Compound & Space group & System & Theory & Remark & Result & expt. \\
\hline
scrutinyite-type SnO2 & - & +2% equibiaxial strain in (010) & GGA-PBEsol & doubtful & static dielectric constant 13.3 & unstrained SnO2 (cassiterite, P42/mnm): static permittivity = 14 (natural mineral, dielectric-liquid separation method) \\
trigonal MgCd2ZnS4 & #156 & uniaxially strained by +0.8% along [11-20] & LDA & - & conduction-band effective mass 0.15 m_0 & - \\
orthorhombic CsSrCl3 & #63 & +0.75% equibiaxial strain in (100) & PBEsol+D3(BJ) & doubtful: it relaxed to a cell whose proportions differ from the given one's by over 8% & conduction-band effective mass 0.67 m_0 & - \\
orthorhombic ordered AlP0.25As0.75 & #25 & - & r²SCAN & without LO-TO splitting & top zone-centre optical mode 420 cm⁻¹ & - \\
monoclinic Y2GaAlN4 & #10 & in the Y2ScAlN4 lattice & PBE0 & - & theoretical smallest valence-to-conduction band gap at the same k-point 2.967 eV & - \\
monoclinic MnI2 & #12 & uniaxially strained by +3.6% along [010] & rev-vdW-DF2 & doubtful & conduction-band effective mass 1.52 m_0 & - \\
simple cubic Bi & - & at 3 GPa & r2SCAN+rVV10 & - & electronic density of states near the Fermi level (within about 0.2 eV) 0.499 states/eV per atom; mean Fermi speed 18.41 10⁵ m/s & - \\
tetragonal Hf2Au & #139 & - & GGA-PBEsol & - & electronic density of states near the Fermi level (within about 0.2 eV) 0.360 states/eV per atom; mean Fermi speed 4.920 10⁵ m/s & - \\
orthorhombic ZrTaCo6Al4 & #25 & - & PET-OMat-S (machine-learned potential) & - & V/N 13.0 A^3/atom & - \\
trigonal PdTe2 & #164 & +2% equibiaxial strain in (0001) & GGA-PBE & - & theoretical energy band gap 0.00 eV & unstrained PdTe2 (P-3m1): band gap = 0 eV (a metal, no gap) \\
orthorhombic Sn3SSe2 & #65 & - & PBE0 & doubtful: it includes the strain energy of another functional's geometry & energy difference ΔE with respect to the I4/mmm ordered configuration 1.017 meV atom⁻¹ & - \\
SnGe & Pmm2 & -3% uniaxial strain along [010] & SevenNet-l3i5 (machine-learned potential) & - & V/N 28.9 A^3/atom & - \\
α-Si3N4 & - & - & HSEsol & - & theoretical energy band gap 6.00 eV & optical gap = 5.6 eV (powder, diffuse reflectance edge) \\
Zr4C3N & Pm-3m & - & PET-OMAD-S (machine-learned potential) & - & bulk modulus 221 GPa & - \\
2H-PbI2 & - & -2.4% equibiaxial strain in (0001) & PBEsol+D3(BJ) & - & V/N 37.4 A^3/atom & unstrained PbI2 (P-3m1): volume = 41.79 Å³/atom (diffraction) \\
MnRuPt3Ni3 & P4mm & - & GGA-PBEsol & - & net spin moment 0.92 Bohr magnetons per atom & - \\
Ba2SrZr3O9 & Cmmm & - & GGA-PBE & - & conduction-band effective mass 0.48 m_0 & - \\
tetragonal Rb2Mg2SbBi & #99 & uniaxially strained by +1% along [001] & GGA-PBE & - & wavenumber of the lowest-lying optical phonon at the Brillouin zone centre (negative if imaginary) 54.93 cm⁻¹ & - \\
rhombohedral In2CS & #160 & +1% equibiaxial strain in (0001) & PET-OMat-S (machine-learned potential) & - & V/N 21.8 A^3/atom & - \\
trigonal Sn4Ge7Si & #156 & +1.6% equibiaxial strain in (0001) & GGA-PBE & - & electronic density of states near the Fermi level (within about 0.4 eV) 0.126 states/eV per atom & - \\
monoclinic ordered Ta0.5Nb0.5P & #5 & +0.5% equibiaxial strain in (010) & LDA & - & strain energy 1.008 meV atom⁻¹; average in-plane stress (σ_xx + σ_yy)/2 (tensile > 0) 2.098 GPa & - \\
monoclinic LaScSi2O7 & #5 & in the LuScSi2O7 lattice & MACE-MPA-0 (machine-learned potential) & without LO-TO splitting & top zone-centre optical mode 1007 cm⁻¹ & - \\
Mg2SnGeO6 & R3 & +1% biaxial strain in the (11-20) plane & PBE+D3(BJ) & - & conduction-band effective mass 0.31 m_0 & - \\
cubic Li6AsPO8 & #195 & - & SevenNet-l3i5 (machine-learned potential) & - & polycrystalline longitudinal sound velocity 6.372 km/s; transverse elastic wave velocity in the polycrystal 3.641 km/s; θ_D from elastic constants 552.8 K & - \\